Crystal, Space group, Case, Functional, Remark, Volume [Å³/atom], lab value
F1 Mn1 Te1, "P3m1, no. 156", -, r2SCAN+rVV10, not the ground state, 20.1, -
ordered La2S2Te0.5Se0.5, "C2/m, no. 12", -, SCAN+rVV10, -, 34.3, -
Au2 Ba1 Cu3, "P6/mmm, no. 191", -, DFT (PBEsol), -, 18.5, -
Cu1 Ge2 Pd1 Sr1, "I-4m2, no. 119", -, PET-OMAD-S (machine-learned potential), -, 18.7, -
silicon, "Ia-3, no. 206", "(001) biaxial strain, ε = -1.6%", vdW-DF2, -, 19.3, unstrained Si (Ia-3): volume = 18.26 Å³/atom (diffraction)
ordered Si0.5Ge0.5, "Imm2, no. 44", at 0.5 GPa, Tersoff (force field), -, 22.5, -
TiGeO4, I-4m2, -, AM05, -, 11.3, -
Al6 Rh4 Ta1 Ti1, "I4/mmm, no. 139", -, optB88-vdW, -, 14.5, -
Br1 H4 I1 Li1 Na1 O2, "Pm, no. 6", -, DFT (PBEsol), -, 15.4, -
Au3 P1 S4, "Pmn21, no. 31", -, DFT (r2SCAN), doubtful: it relaxed to a cell whose proportions differ from the given one's by over 8%, 23.7, -
Li2O, P42/mnm, -, r2SCAN+D3(BJ)-ATM, -, 9.2, Li2O (Fm-3m): volume = 8.23 Å³/atom (diffraction)
As1 In6 P4 Sb1, "Cm, no. 8", -, hybrid DFT (HSE06), -, 27.6, -
Cd5 Hg1 S1 Te5, "P3m1, no. 156", -, Stillinger-Weber (force field), -, 32.3, -
nickel metasilicate, "R-3, no. 148", uniaxial strain ∥ [0001]: -1.5%, hybrid DFT (HSE06), -, 8.6, -
aluminum chloride, "R-3, no. 148", -, HSE06+D3, -, 23.0, AlCl3 (C2/m): volume = 22.09 Å³/atom (diffraction)
NiAs-type magnesium selenide, -, "(0001) biaxial strain, ε = -0.75%", DFT (PBEsol), -, 20.0, -
As1 Ca1 Mg2 N1, "P4/mmm, no. 123", -, rVV10, -, 17.6, -
Pt5 W1, "P2/m, no. 10", -, hybrid DFT (HSE06), -, 15.2, -
ordered AlAs0.5Sb0.5, "P3m1, no. 156", "(0001) biaxial strain, ε = -0.5%", r2SCAN+rVV10, -, 25.7, -
Ag1 Sb1 Se1, "Pmn21, no. 31", -, DFT (r2SCAN), -, 25.3, -
Al1 In2 N3, "P3m1, no. 156", uniaxial strain ∥ [0001]: -1%, DFT (PBEsol), -, 13.6, -
ordered Cd0.5Hg0.5S, "I-42d, no. 122", -, DFT (r2SCAN), -, 25.7, -
ordered In0.5Al0.5As0.75P0.25, "R3m, no. 160", -, GFN1-xTB (tight binding), -, 23.9, -
hafnium diantimonide, "I4/mmm, no. 139", -, DFT (PBEsol), -, 22.1, HfSb2 (Pnnm): volume = 24.00 Å³/atom (diffraction)
cesium hydrosulfide, "P21/m, no. 11", -, PET-OMAD-S (machine-learned potential), -, 29.4, -
WMoO6, R3m, -, DFT (PBEsol), -, 14.0, -
As3 In5 S3, "Pmm2, no. 25", -, HSE12, -, 28.6, -
Sr2AsCl, R-3m, -, TM, -, 30.5, -
SC16 gallium arsenide, "Pa-3, no. 205", uniaxial strain ∥ [001]: +1%, SevenNet-l3i5 (machine-learned potential), -, 22.0, unstrained GaAs (F-43m): volume = 22.59 Å³/atom (diffraction)
yttrium niobate, "P2/c, no. 13", -, DFT (r2SCAN), -, 12.2, YNbO4 (C2/c): volume = 12.36 Å³/atom (diffraction)
Hf1 O3 Sn1, "R3m, no. 160", -, r2SCAN+rVV10, -, 14.2, -
YbNi4Cd, F-43m, -3% biaxial strain in the (111) plane, HISS, -, 13.6, -